Calculated properties

- ZnWO4 (P2/c), -2% biaxial strain in the (100) plane: DFT-PBE atomic volume 11 Å^3/atom; vs observed: unstrained ZnWO4 (P2/c): volume = 11.03 Å³/atom (diffraction)
- WSiC$_2$ (Cm), (001) plane strained biaxially by -1.6%: DFT-PBEsol theoretical band gap 0.0 eV
- CdZn$_2$S$_3$ (R3), (0001) plane strained biaxially by +1%: PET-MAD-S 1.6 (machine-learned potential) energy relative to the unstrained structure 1.447 meV/atom, average in-plane stress (tensile positive) 1.123 GPa
- K$_6$MnO$_4$ (P6$_3$mc): DFT (r2SCAN) max. atomic spin moment m$_s$ 3.766 Bohr magnetons
- hcp cobalt (P6$_3$/mmc), under an applied pressure of 20 GPa: DFT (r2SCAN) total magnetic moment per atom 1.7 Bohr magnetons per atom; vs observed: Co (P63/mmc) at ambient pressure: saturation moment per atom = 1.72 μB (from saturation magnetisation)
- PtFeCo3Ni3 (P4mm), -1% biaxial strain in the (001) plane: EAM (force field) atomic volume 11 Å^3/atom
- TiNiSi (F$\bar{4}$3m), (110) plane strained biaxially by -2.4%: GW (G₀W₀@PBE) theoretical E$_g$^dir 1.921 eV
- Zr2S3Se (P3m1): DFT-PBE (remark: doubtful: it includes the strain energy of another functional's geometry) formation energy per atom -1.6 eV atom⁻¹